Simulation summary

* FeCo₂P [No. 82]: DFT (PBE) largest atomic magnetic moment 2.31 μ_B, saturation magnetic polarisation Js 0.99 T, modulus of the electron spin polarization P(EF) 35 %, energy advantage of parallel spin alignment over the best alternative arrangement 71 meV per magnetic atom
* Cs₂LiMn₃Cl₁₂ [No. 12]: r2SCAN+U+rVV10 largest atomic magnetic moment 3.81 μ_B, saturation magnetic polarisation Js 0.29 T, energy advantage of parallel spin alignment over the best alternative arrangement 34 meV per magnetic atom
* CaCoN [No. 123]: DFT (r2SCAN) largest atomic magnetic moment 1.36 μ_B, saturation magnetic polarisation Js 0.00 T, energy advantage of parallel spin alignment over the best alternative arrangement -281 meV per magnetic atom
* MnVO₃ [No. 63]: PBE+U largest atomic magnetic moment 4.05 μ_B, saturation magnetic polarisation Js 0.91 T, energy advantage of parallel spin alignment over the best alternative arrangement 1 meV per magnetic atom
* Na₄Mn₂O₅ [No. 70]: DFT (r2SCAN) largest atomic magnetic moment 3.11 μ_B, saturation magnetic polarisation Js 0.00 T, energy advantage of parallel spin alignment over the best alternative arrangement -149 meV per magnetic atom
* TlPdSb2O8 [Immm]: hybrid DFT (HSE06) largest atomic magnetic moment 0.59 μ_B, saturation magnetic polarisation Js 0.00 T, energy advantage of parallel spin alignment over the best alternative arrangement -38 meV per magnetic atom
* FeNi [P4/nmm]: DFT (r2SCAN) largest atomic magnetic moment 2.99 μ_B, saturation magnetic polarisation Js 1.84 T, modulus of the electron spin polarization P(EF) 64 %, energy advantage of parallel spin alignment over the best alternative arrangement 6 meV per magnetic atom; vs experimental value: FeNi (alloy, Fm-3m): ordered moment 2.6 μB (for Fe, neutron diffuse scattering); FeNi (fcc, Fm-3m): saturation magnetisation 1.6 T
* TmMnCo₂Si₂ [No. 31]: DFT (r2SCAN) (remark: 4f moments left out) largest atomic magnetic moment 3.49 μ_B, saturation magnetic polarisation Js 0.57 T, modulus of the electron spin polarization P(EF) 24 %, energy advantage of parallel spin alignment over the best alternative arrangement 15 meV per magnetic atom
* EuAlF₅ [No. 15]: DFT (PBE) largest atomic magnetic moment 6.71 μ_B, saturation magnetic polarisation Js 0.76 T, energy advantage of parallel spin alignment over the best alternative arrangement 0.0 meV per magnetic atom
* MnTaO3F [Pc]: r2SCAN+U largest atomic magnetic moment 4.19 μ_B, saturation magnetic polarisation Js 0.00 T, energy advantage of parallel spin alignment over the best alternative arrangement -8 meV per magnetic atom
* U₄FeSi₃ [No. 6]: DFT (r2SCAN) (remark: the magnetic order is undecided) largest atomic magnetic moment 2.41 μ_B, saturation magnetic polarisation Js 0.74 T, modulus of the electron spin polarization P(EF) 47 %
* CaUAu4Ga4 [P4mm]: DFT (PBE) largest atomic magnetic moment 2.57 μ_B, saturation magnetic polarisation Js 0.00 T, modulus of the electron spin polarization P(EF) 0.0 %, energy advantage of parallel spin alignment over the best alternative arrangement -9 meV per magnetic atom
* Li₅V₃O₈ [No. 5]: DFT (r2SCAN) largest atomic magnetic moment 1.16 μ_B, saturation magnetic polarisation Js 0.00 T, energy advantage of parallel spin alignment over the best alternative arrangement -11 meV per magnetic atom
* Fe₃Pd [No. 223]: DFT (PBE) largest atomic magnetic moment 2.77 μ_B, saturation magnetic polarisation Js 1.91 T, modulus of the electron spin polarization P(EF) 72 %, energy advantage of parallel spin alignment over the best alternative arrangement 156 meV per magnetic atom
* Fe3TiO5 [P1]: r2SCAN+U largest atomic magnetic moment 3.50 μ_B, saturation magnetic polarisation Js 0.97 T, energy advantage of parallel spin alignment over the best alternative arrangement -11 meV per magnetic atom
* Ni3Hg2S2 [I213]: DFT (r2SCAN) (remark: the magnetic order is undecided) largest atomic magnetic moment 0.21 μ_B, saturation magnetic polarisation Js 0.07 T, modulus of the electron spin polarization P(EF) 15 %, energy advantage of parallel spin alignment over the best alternative arrangement 4 meV per magnetic atom